{"compound": "Ga6P2AsSb3", "space_group": "P3m1, No. 156", "system": "+1.2% uniaxial strain along [0001]", "method": "r2SCAN", "a-axis length [Å]": 4.120, "cell length c [Å]": 20.46, "D_calc [g/cc]": 5.084, "nearest-neighbor distance averaged over all atoms [Å]": 2.487, "shortest Ga–neighbor distance in the first coordination shell [Å]": 2.379, "largest Ga–ligand distance in the first coordination shell [Å]": 2.679}
{"compound": "Mg4SSe2Te", "space_group": "P-4m2", "system": "-0.8% uniaxial strain along [110]", "method": "r2SCAN", "a-axis length [Å]": 4.257, "cell length c [Å]": 11.91, "D_calc [g/cc]": 3.193, "nearest-neighbor distance averaged over all atoms [Å]": 2.568, "shortest Se–neighbor distance in the first coordination shell [Å]": 2.578, "largest Se–ligand distance in the first coordination shell [Å]": 2.586}
{"compound": "La4Mg3Ga", "space_group": "R-3m", "system": "-1.5% uniaxial strain along [1-100]", "method": "r2SCAN", "a-axis length [Å]": 5.482, "cell length c [Å]": 27.24, "D_calc [g/cc]": 4.856, "nearest-neighbor distance averaged over all atoms [Å]": 3.293, "shortest Mg–neighbor distance in the first coordination shell [Å]": 3.272, "largest Mg–ligand distance in the first coordination shell [Å]": 4.026}
{"compound": "ordered SbTeSe0.5S0.5", "space_group": "P-1, No. 2", "method": "PBEsol", "a-axis length [Å]": 7.307, "unit-cell parameter b [Å]": 7.557, "cell length c [Å]": 7.787, "D_calc [g/cc]": 5.887, "nearest-neighbor distance averaged over all atoms [Å]": 2.617}
{"compound": "tetragonal scheelite BiVO4", "space_group": "I4_1/a, No. 88", "experiment": "a = 5.147, c = 11.722 Å (tetragonal scheelite type); BiVO4 (pucherite, Pbcn): density = 6.69 g/cm³", "method": "r2SCAN", "a-axis length [Å]": 5.121, "cell length c [Å]": 11.62, "D_calc [g/cc]": 7.058, "nearest-neighbor distance averaged over all atoms [Å]": 1.841, "mean separation ⟨d⟩ between vanadium and its 4 closest neighbors [Å]": 1.723}
{"compound": "HfTiSe4", "space_group": "P2/m", "system": "+1% biaxial strain in the (100) plane", "method": "r2SCAN+D3(BJ)", "a-axis length [Å]": 6.080, "unit-cell parameter b [Å]": 3.690, "cell length c [Å]": 6.390, "D_calc [g/cc]": 6.281, "nearest-neighbor distance averaged over all atoms [Å]": 2.593, "shortest Ti–neighbor distance in the first coordination shell [Å]": 2.581}
{"compound": "AgCNS", "space_group": "C2/c", "system": "at 4 GPa", "experiment": "AgCNS (C2/c): a = 8.792, b = 7.998, c = 8.207 Å (293 K, X-ray diffraction, on the paper's own axes); AgCNS (C2/c) at ambient pressure: density = 3.746 g/cm³", "method": "PBEsol", "a-axis length [Å]": 8.189, "unit-cell parameter b [Å]": 7.662, "cell length c [Å]": 7.756, "D_calc [g/cc]": 4.530, "nearest-neighbor distance averaged over all atoms [Å]": 1.518, "shortest C–neighbor distance in the first coordination shell [Å]": 1.171}
{"compound": "mercury platinum chloride HgPtCl6", "space_group": "C2/m, No. 12", "system": "-1.5% uniaxial strain along [001]", "method": "HSE06+D3", "a-axis length [Å]": 6.483, "unit-cell parameter b [Å]": 10.65, "cell length c [Å]": 6.262, "D_calc [g/cc]": 4.961, "nearest-neighbor distance averaged over all atoms [Å]": 2.349, "shortest Hg–neighbor distance in the first coordination shell [Å]": 2.598}
{"compound": "NaCl-type MgSe", "system": "at 1.5 GPa", "experiment": "MgSe (rock salt, Fm-3m) at ambient pressure: density = 4.21 g/cm³; MgSe (rock-salt, Fm-3m) at ambient pressure: a = 5.45 Å (298 K)", "method": "r2SCAN", "a-axis length [Å]": 5.425, "D_calc [g/cc]": 4.297, "nearest-neighbor distance averaged over all atoms [Å]": 2.712, "shortest Se–neighbor distance in the first coordination shell [Å]": 2.712, "largest Se–ligand distance in the first coordination shell [Å]": 2.712, "ΔV/V [%]": -2.122}
{"compound": "zirconium tantalum nitride ZrTaN", "space_group": "P4/nmm, No. 129", "method": "r2SCAN", "a-axis length [Å]": 3.340, "cell length c [Å]": 7.782, "D_calc [g/cc]": 10.95, "nearest-neighbor distance averaged over all atoms [Å]": 2.146, "mean separation ⟨d⟩ between zirconium and its 5 closest neighbors [Å]": 2.333}
{"compound": "magnesium carbide MgC2", "space_group": "P4_2/mnm, No. 136", "experiment": "a = 3.934, c = 5.021 Å (powder, diffraction), density = 2.1 g/cm³ (tetragonal)", "method": "r2SCAN+rVV10", "a-axis length [Å]": 3.930, "cell length c [Å]": 4.911, "D_calc [g/cc]": 2.116, "nearest-neighbor distance averaged over all atoms [Å]": 1.549, "mean separation ⟨d⟩ between magnesium and its 2 closest neighbors [Å]": 2.156}
{"compound": "ilmenite-type LiNbO3", "system": "+0.5% biaxial strain in the (0001) plane", "experiment": "unstrained LiNbO3 (R-3): a = 5.212, c = 14.356 Å (diffraction); unstrained LiNbO3 (trigonal, R3c): density = 4655 kg/m³ (298 K)", "method": "r2SCAN", "a-axis length [Å]": 5.235, "cell length c [Å]": 14.20, "D_calc [g/cc]": 4.371, "nearest-neighbor distance averaged over all atoms [Å]": 1.941, "shortest Li–neighbor distance in the first coordination shell [Å]": 2.156, "largest Li–ligand distance in the first coordination shell [Å]": 2.256}
{"compound": "WRh2Al intermetallic", "space_group": "P4/mmm, No. 123", "method": "PBEsol", "a-axis length [Å]": 2.811, "cell length c [Å]": 6.973, "D_calc [g/cc]": 12.55, "nearest-neighbor distance averaged over all atoms [Å]": 2.605}
{"compound": "copper vanadium oxide CuV2O6", "space_group": "P-1, No. 2", "experiment": "a = 9.168, b = 3.543, c = 6.478 Å (triclinic, crystal structure determination, on the paper's own axes)", "method": "PBEsol", "a-axis length [Å]": 3.587, "unit-cell parameter b [Å]": 4.967, "cell length c [Å]": 6.729, "D_calc [g/cc]": 3.811, "nearest-neighbor distance averaged over all atoms [Å]": 1.731}
{"compound": "ScTiFe4 intermetallic", "space_group": "F-43m, No. 216", "method": "r2SCAN", "remark": "doubtful", "a-axis length [Å]": 6.948, "D_calc [g/cc]": 6.262, "nearest-neighbor distance averaged over all atoms [Å]": 2.597}
{"compound": "molybdenum boride MoB3", "space_group": "R-3m, No. 166", "system": "+0.8% biaxial strain in the (0001) plane", "method": "r2SCAN", "a-axis length [Å]": 5.248, "cell length c [Å]": 9.297, "D_calc [g/cc]": 5.769, "nearest-neighbor distance averaged over all atoms [Å]": 1.883, "shortest B–neighbor distance in the first coordination shell [Å]": 1.733, "largest B–ligand distance in the first coordination shell [Å]": 1.757}
{"compound": "MgZr3 intermetallic", "space_group": "I4/mmm, No. 139", "system": "-1.5% biaxial strain in the (001) plane", "method": "r2SCAN", "a-axis length [Å]": 4.372, "cell length c [Å]": 9.255, "D_calc [g/cc]": 5.595, "nearest-neighbor distance averaged over all atoms [Å]": 3.091, "shortest Mg–neighbor distance in the first coordination shell [Å]": 3.091, "largest Mg–ligand distance in the first coordination shell [Å]": 3.183}
{"compound": "Zr2TiPt3GeSi2", "space_group": "Imm2", "method": "r2SCAN", "a-axis length [Å]": 4.272, "unit-cell parameter b [Å]": 12.84, "cell length c [Å]": 6.059, "D_calc [g/cc]": 9.434, "nearest-neighbor distance averaged over all atoms [Å]": 2.568, "shortest Ti–neighbor distance in the first coordination shell [Å]": 2.548}
{"compound": "InAl3N3As", "space_group": "P3m1, No. 156", "method": "r2SCAN", "a-axis length [Å]": 3.394, "cell length c [Å]": 11.44, "D_calc [g/cc]": 4.548, "nearest-neighbor distance averaged over all atoms [Å]": 1.996}
{"compound": "Ti4CuAgAl6 intermetallic", "space_group": "C2/m, No. 12", "method": "r2SCAN", "a-axis length [Å]": 7.826, "unit-cell parameter b [Å]": 7.791, "cell length c [Å]": 6.427, "D_calc [g/cc]": 4.669, "nearest-neighbor distance averaged over all atoms [Å]": 2.742, "conventional-cell β [degrees]": 107.7}
{"compound": "B33 NiTi", "space_group": "Cmcm, No. 63", "experiment": "NiTi (austenite, Pm-3m): density = 6.45 g/cm³ (typical value for wire)", "method": "r2SCAN", "a-axis length [Å]": 2.898, "unit-cell parameter b [Å]": 9.373, "cell length c [Å]": 3.980, "D_calc [g/cc]": 6.547, "nearest-neighbor distance averaged over all atoms [Å]": 2.519, "shortest Ni–neighbor distance in the first coordination shell [Å]": 2.519}
{"compound": "ScPtNiSn", "space_group": "F-43m", "method": "r2SCAN", "a-axis length [Å]": 6.409, "D_calc [g/cc]": 10.53, "nearest-neighbor distance averaged over all atoms [Å]": 2.775}
{"compound": "Si2C3", "space_group": "C2/m, No. 12", "method": "HSE06", "a-axis length [Å]": 15.57, "unit-cell parameter b [Å]": 2.996, "cell length c [Å]": 4.373, "D_calc [g/cc]": 3.126, "nearest-neighbor distance averaged over all atoms [Å]": 1.722, "conventional-cell β [degrees]": 106.2}
{"compound": "MgYAuAg intermetallic", "space_group": "F-43m, No. 216", "method": "r2SCAN", "a-axis length [Å]": 6.916, "D_calc [g/cc]": 8.395, "nearest-neighbor distance averaged over all atoms [Å]": 2.995}